Calculated properties

crystal  symmetry  system  method  remark  result  experiment
monoclinic SnGe2Si3N8  C2  (001) biaxial strain, ε = -2%  WC  doubtful  hole mass (harmonic mean over directions) 1.237 m_e  -
monoclinic TaWC2  C2/m  ε_biax = -2.25% in the (001) plane, all other strains zero  LDA  -  density of states within about 0.2 eV of the Fermi level 0.333 states/eV per atom; energy relative to the unstrained cell 32.02 meV/atom; mean in-plane stress, positive in tension -23.16 GPa  -
orthorhombic HgPNI2  Amm2  at a pressure of 1 GPa  optB88-vdW  -  volume 30 Å³/atom  -
Ti2CuAl  P4/mmm  -  PBEsol  -  density of states within about 0.2 eV of the Fermi level 0.976 states/eV per atom  -
orthorhombic Bi2S3  Pnma  +2% [010] uniaxial strain, lateral dimensions fixed  PBE+D3(BJ)  -  mean electron effective mass 0.40 m_e  Bi2S3 (Pnma): electron mass = 0.76 m_e (polycrystal, 3.4e+19 carriers per cm³, 295 K)
trigonal SnSbBr  P3m1  same cell size and shape as SnAsBr  r2SCAN+D3(BJ)  -  density of states within about 0.2 eV of the Fermi level 0.434 states/eV per atom; mean Fermi velocity 6.098 10⁵ m/s  -
rock salt ZnO  -  -  PBE  -  bulk modulus 163 GPa  bulk modulus = 202.5 GPa (powder, 300 K, high-pressure X-ray diffraction)
monoclinic SnGeSi2O8  C2  (100) biaxial strain, ε = +2.4%  MACE-MPA-0 (machine-learned potential)  -  volume 17 Å³/atom  -
In2S3  P61  on the lattice of In2Se3  PBEsol  -  mean distance to the nearest neighbour 2.480 Å; mean distance from the S site to its 3 nearest neighbours 2.555 Å  -
orthorhombic LaSO  Cmce  (001) biaxial strain, ε = -1.5%  PBEsol  -  volume 19 Å³/atom  unstrained LaSO (Cmce): volume = 19.43 Å³/atom (diffraction)
triclinic NaBH8O7  P-1  (001) biaxial strain, ε = -1%  PBE+D3(BJ)  -  longest distance from H to its first shell of neighbours 1.004 Å; strain normal to the (001) plane 0.917 %  -
orthorhombic TiCuAl2  Imm2  -  PBEsol  -  density of states within about 0.2 eV of the Fermi level 0.880 states/eV per atom; mean Fermi velocity 3.284 10⁵ m/s; largest spin moment on one atom 0.000 μB  -